{"formula": "tetragonal intermetallic Pd9AgBi2", "sg": "P4/mmm", "case": "P = 4 GPa", "xc": "GGA-PBEsol", "volume per atom [A^3/atom]": 15.8}
{"formula": "monoclinic InGa3Te2Se2", "sg": "Cm", "case": "-3% axial strain in the [010] direction", "xc": "HSE06+D3", "d_max from Ga to its first coordination shell [Å]": 2.619, "average strain perpendicular to the loading direction [%]": 0.434}
{"formula": "Al9In3N2", "sg": "P-3m1", "xc": "GGA-PBEsol", "volume per atom [A^3/atom]": 17.3}
{"formula": "tetragonal intermetallic Sc4IrCu3", "sg": "P4/mmm", "xc": "HISS", "calculated band-gap energy [eV]": 0.00}
{"formula": "monoclinic copper zinc aluminum selenide CuZnAlSe3", "sg": "Cm", "xc": "r2SCAN meta-GGA", "formation enthalpy [eV atom⁻¹]": -0.74}
{"formula": "trigonal zirconium titanium vanadium nitride ZrTiVN3", "sg": "P3m1", "xc": "rSCAN", "DOS within ~0.2 eV of E_F [states/eV per atom]": 0.500}
{"formula": "orthorhombic uranium disilicide", "sg": "Cmmm", "xc": "r2SCAN meta-GGA", "remark": "doubtful: it includes the strain energy of another functional's geometry", "formation enthalpy [eV atom⁻¹]": -0.19, "experiment": "USi2 (I41/amd): formation enthalpy = -131 kJ/mol, or -0.451 eV/atom (direct-reaction calorimetry)"}
{"formula": "Mg6CdAl", "sg": "P4/mmm", "case": "on the lattice of Mg6InAl", "xc": "DFT-LDA", "DOS within ~0.2 eV of E_F [states/eV per atom]": 0.402}
{"formula": "rhombohedral intermetallic Rb2KAu3Bi2", "sg": "R-3m", "xc": "GGA-PBEsol", "calculated band-gap energy [eV]": 0.89}
{"formula": "hexagonal neptunium tribromide", "sg": "P63/m", "case": "(0001) biaxial strain, ε_∥ = +2.4%, ε_⊥ = 0", "xc": "HSE03", "calculated band-gap energy [eV]": 3.08}
{"formula": "orthorhombic lithium tantalum bismuth oxide Li6TaBiO8", "sg": "Fmm2", "case": "-1% axial strain in the [010] direction", "xc": "M06-HF", "calculated band-gap energy [eV]": 10.08}
{"formula": "tetragonal tantalum hemicarbide", "sg": "I4/mcm", "xc": "GGA-PBEsol", "DOS within ~0.2 eV of E_F [states/eV per atom]": 0.449}
{"formula": "orthorhombic chlorine", "sg": "Cmce", "case": "P = 3 GPa", "xc": "r2SCAN+D3(BJ)", "volume per atom [A^3/atom]": 22.1, "experiment": "Cl (Cmce) at ambient pressure: volume = 27.89 Å³/atom (55 K, diffraction)"}
{"formula": "rhombohedral Al7P2As2Sb3", "sg": "R3m", "xc": "MACE-MPA-0 (machine-learned potential)", "single-crystal elastic constant C44 [GPa]": 26.77, "polycrystalline Poisson's ratio ν (Hill average)": 0.313, "estimated Vickers hardness (empirical correlation) [GPa]": 4.433, "longitudinal sound velocity v_l (polycrystalline) [km s⁻¹]": 5.446, "transverse acoustic velocity v_T in polycrystalline form [km s⁻¹]": 2.841, "Θ_D (elastic) [K]": 323.8}
{"formula": "tetragonal Pb4SnSe3Te2", "sg": "I4mm", "case": "biaxial ε_∥ = +1%, (001) plane", "xc": "r2SCAN meta-GGA", "elastic strain energy [meV atom⁻¹]": 2.287, "mean biaxial stress (tension positive) [GPa]": 1.153}
{"formula": "hexagonal calcium zinc germanide CaZnGe", "sg": "P63/mmc", "xc": "GGA-PBEsol", "single-crystal elastic constant C33 [GPa]": 57.80, "single-crystal elastic constant C44 [GPa]": 40.76, "polycrystalline Poisson's ratio ν (Hill average)": 0.189, "longitudinal sound velocity v_l (polycrystalline) [km s⁻¹]": 4.894, "transverse acoustic velocity v_T in polycrystalline form [km s⁻¹]": 3.031, "Θ_D (elastic) [K]": 360.9}
{"formula": "monoclinic C6H8N2O2", "sg": "P21/c", "case": "P = 3 GPa", "xc": "r2SCAN+D3(BJ)", "d_max from C to its first coordination shell [Å]": 1.470, "ΔV/V_0 [%]": -12.31}
{"formula": "Cd5OTe4", "sg": "I-4m2", "case": "at 2 GPa", "xc": "GGA-PBEsol", "hole effective mass m_h* harmonically averaged over directions [m₀]": 0.632}
{"formula": "monoclinic intermetallic CoNiCu4Al4", "sg": "Cm", "case": "ε = +1% along [001], all other strain components zero", "xc": "GGA-PBEsol", "DOS within ~0.2 eV of E_F [states/eV per atom]": 0.538, "elastic strain energy [meV atom⁻¹]": 0.709, "uniaxial stress σ (positive in tension) [GPa]": 1.930}
{"formula": "monoclinic arsenic selenide", "sg": "C2/m", "case": "P = 1.5 GPa", "xc": "rev-vdW-DF2", "remark": "doubtful", "electron effective mass [m₀]": 0.19, "experiment": "As2Se3 (phase not stated) at ambient pressure: electron mass = 0.36 m_e"}
{"formula": "HgMn6Te7", "sg": "I-4m2", "case": "on the lattice of HgZn6Te7", "xc": "r2SCAN meta-GGA", "maximum atom-resolved spin moment [μB]": 4.434}
{"formula": "RuAl2", "sg": "I4/mmm", "case": "+0.5% uniaxial strain along [001]", "xc": "MACE-MPA-0 (machine-learned potential)", "elastic strain energy [meV atom⁻¹]": 0.273, "uniaxial stress σ (positive in tension) [GPa]": 1.266}
{"formula": "C4H8N2O4", "sg": "C2/m", "xc": "r2SCAN+D3(BJ)", "calculated direct gap E_g,dir [eV]": 3.309}
{"formula": "tetragonal intermetallic Hf5W4", "sg": "I4/mmm", "xc": "PET-OMAD-S (machine-learned potential)", "volume per atom [A^3/atom]": 18.6}